Calculated properties

| compound | symmetry | system | method | remark | result | measured |
|---|---|---|---|---|---|---|
| MgZn2O3 (magnesium zinc oxide) | P63mc, no. 186 | temperature: 300 | Boltzmann equation in PET-MAD, on a structure that the potential relaxed and DFT didn't | - | off-diagonal share of the lattice thermal conductivity at room temperature in an MLIP-based BTE calculation 0.42 %; 4-phonon scattering normalised by total scattering for heat-transporting modes at room temperature (phonon Boltzmann equation, MLFF) 7.5 %; Λ50 at room temperature (phonon BTE, MLIP) 88.5 nm; κL along a at room temperature (MLIP, BTE) 42.30 W/mK; MLIP-BTE κl ∥ b at room temperature 42.30 W/mK; lattice contribution to the c-axis thermal conductivity at room temperature from Boltzmann transport theory with a machine learning potential (MLP) 29.85 W/mK | - |
| rhombohedral Dy2Zn17 | - | - | DFT (r2SCAN) | - | electron-phonon resistivity at 300 K 17.0 μΩ·cm | - |
| HgIn2Se2Br3 | P-1, no. 2 | - | a learned potential, on a structure that the potential relaxed and DFT didn't | - | MLIP-relaxed volume (no DFT relaxation) 32.18 Å³/atom; E_f (MLIP energy and geometry, not DFT-relaxed) -0.698 eV/atom; MLIP energy above competing phases (MLIP-relaxed structure, no DFT relaxation) 59 meV per atom | - |
| Ti-Ta-Nb-Sn compound TiTa2Nb3Sn2 | C2, no. 5 | - | DFT (r2SCAN) | - | bulk elastic modulus 166 GPa | - |
| SbSiTe3 | P-31m, no. 162 | - | HSE06+D3 | - | volume 29.8 Å³/atom | - |
| tantalum oxytrifluoride (TaOF3) | Immm, no. 71 | - | r²SCAN+rVV10 | - | mass per unit volume 6.72 g/cm³; decomposition energy ΔEd (compound minus competing phases) 105 meV per atom; cohesive energy 6.11 eV/atom | - |
| ScZr2N3 (scandium zirconium nitride) | P63mc, no. 186 | - | DFT (r2SCAN) | - | pressure derivative of the highest zone-centre vibrational frequency 3.38 cm⁻¹ per GPa; Gruneisen parameter of the highest-frequency Gamma-point phonon 1.34; pressure slope dν/dP of the highest-wavenumber Raman band 3.46 cm⁻¹ per GPa; γ_min for Γ-point modes with ω > 50 cm⁻¹ 1.23; bulk modulus K under hydrostatic loading 241 GPa | - |
| CaDyTiNbO4N2 | Pc | - | r²SCAN with the gap of HSE06, with independent particles | - | extinction coefficient κ of the film at a wavelength of 193 nm 1.25; index of refraction of the film at 193 nm 2.06 | - |
| ScGaO3 (scandium gallium oxide) | I-4m2, no. 119 | - | DFT (r2SCAN) | - | mass per unit volume 4.65 g/cm³; decomposition energy ΔEd (compound minus competing phases) 82 meV per atom; cohesive energy 5.97 eV/atom | - |
| CoRuP (cobalt ruthenium phosphide) | P4/nmm, no. 129 | - | DFT (r2SCAN) | - | elastic shear modulus 78 GPa; Young's modulus E 212 GPa | - |
| (110)-oriented ordered Mg0.5Zn0.5Al2S4 surface | F-43m, no. 216 | - | DFT (r2SCAN) | - | surface energy per unit area 0.77 J/m2 | - |
| LiCu2VO4 (lithium copper vanadium oxide) | I-42m, no. 121 | temperature: 600, bands: hse06, carriers: holes, doping: 19 | strained cells' levels (r²SCAN, without spin-orbit coupling) | - | hole deformation potential Ξh 1.0 eV | - |
| nickel stannate (NiSnO3) | R3c, no. 161 | (01-12) surface plane | r²SCAN+U | may be polar | surface energy per unit area 1.76 J/m2 | - |
| Dy2Ni2Pb | P4/mbm | - | DFT (r2SCAN) | - | minimum over directions of the r2SCAN phonon-limited resistivity ρ at room temperature 17.21 μΩ·cm; resistivity anisotropy ρ_max/ρ_min (r2SCAN) 2.22; Ziman resistivity ρe-ph at T = 77 K (r²SCAN) 5.53 μΩ·cm; r2SCAN phonon-limited TCR at room temperature 0.345 % per K; Drude relaxation time at room temperature (r2SCAN) 10.4 fs; unscreened plasma frequency ωp from the r²SCAN functional 4.16 eV | - |
| ZnGa2SnN4 (zinc gallium tin nitride) | I-42m, no. 121 | (111) surface plane | DFT (r2SCAN) | may be polar | surface energy per unit area 2.15 J/m2 | - |
| Ru2Be3Ge (ruthenium beryllium germanide) | P4/mmm, no. 123 | (001) surface plane | DFT (PBEsol) | - | surface energy per unit area 1.91 J/m2 | - |
| K2BaMo2O8 (potassium barium molybdenum oxide) | R-3m, no. 166 | - | r²SCAN+rVV10 | - | elastic shear modulus 19 GPa; Young's modulus E 49 GPa | - |
| Li2Si2O5 | Ccc2 | (010) surface | DFT (r2SCAN) | - | VBM depth below vacuum 6.61 eV | - |
| Zr2TiO6 (zirconium titanium oxide) | Pbcn, no. 60 | - | G₀W₀@r²SCAN (with r²SCAN's spin-orbit coupling added) | - | minimum vertical band gap from one-shot GW with spin-orbit coupling 5.47 eV; calculated difference between the direct and fundamental band gaps (G0W0+SOC) 0.14 eV | - |
| (001)-oriented Ti2NbAg4Au2In surface | P4/mmm, no. 123 | another cut | DFT (r2SCAN) | - | surface energy per unit area 0.88 J/m2 | - |
| LaTiN2 | Pnma | - | DFT (PBEsol) | - | mass per unit volume 6.72 g/cm³; decomposition energy ΔEd (compound minus competing phases) 30 meV per atom; density of states at the Fermi energy 0.39 per eV per atom | - |
| HfTeS | P2/m, no. 10 | - | r²SCAN+rVV10 | - | mass per unit volume 6.95 g/cm³; decomposition energy ΔEd (compound minus competing phases) 10 meV per atom; cohesive energy 5.48 eV/atom; density of states at the Fermi energy 0.05 per eV per atom | - |
| Hg2TeF5 | Cm, no. 8 | - | r²SCAN+rVV10 | - | magnetic moment 0.00 μ_B/atom | - |
| Sr2RhMoO6 (strontium rhodium molybdenum oxide) | I4/m, no. 87 | - | HSE06, on the structure from r²SCAN+U | - | clamped-ion dielectric permittivity ε(∞) 6.47 | - |
| Hf-Pt-Sn compound HfPtSn | F-43m, no. 216 | - | DFT (r2SCAN) | - | elastic shear modulus 74 GPa; Young's modulus E 190 GPa | - |
| ordered Cu3Ta0.5Nb0.5Te4 | F-43m, no. 216 | - | DFT (r2SCAN) | - | formation enthalpy -0.34 eV/atom | - |
| TaIrSi | Pnma | no spin | hybrid DFT (HSE06) | - | volume 14.6 Å³/atom | TaIrSi (Pnma): volume = 14.64 Å³/atom (diffraction) |
| Cu2VTe2 (copper vanadium telluride) | R-3m, no. 166 | - | r²SCAN+rVV10 | - | maximum local magnetic moment 2.47 Bohr magnetons; net magnetization 0.00 T; min(E_non-FM) − EFM -42 meV per magnetic atom | - |
| MgPtAs6 | R-3 | - | DFT (r2SCAN) | - | mass per unit volume 6.57 g/cm³; decomposition energy ΔEd (compound minus competing phases) 388 meV per atom; cohesive energy 3.10 eV/atom; density of states at the Fermi energy 0.42 per eV per atom | - |
| Au-Bi compound Au2Bi3 | P63/mmc, no. 194 | - | r²SCAN+rVV10 | - | elastic shear modulus 9 GPa; Young's modulus E 26 GPa | - |
| HgBe5I12 (mercury beryllium iodide) | C2, no. 5 | - | DFT (r2SCAN) | - | elastic shear modulus 5 GPa; Young's modulus E 13 GPa | - |
| Ta2B2C | R-3m, no. 166 | spin-orbit: if heavy | Eliashberg theory (on r²SCAN's linear response, with PBEsol's spin-orbit correction) | - | superconducting transition temperature from isotropic Eliashberg theory 6.5 K; r2SCAN superconducting critical temperature from the anisotropic Eliashberg equations with any spin–orbit coupling (SOC) correction applied 6.8 K; electron-phonon mass enhancement parameter λ 0.70; r2SCAN logarithmically averaged phonon energy ħω_log, with the spin-orbit coupling correction if any 25.4 meV; Sommerfeld constant from r2SCAN with any spin-orbit coupling correction included 5.60 mJ/(mol K²); clean-limit London penetration depth (r2SCAN, with any spin-orbit correction) 40 nm | - |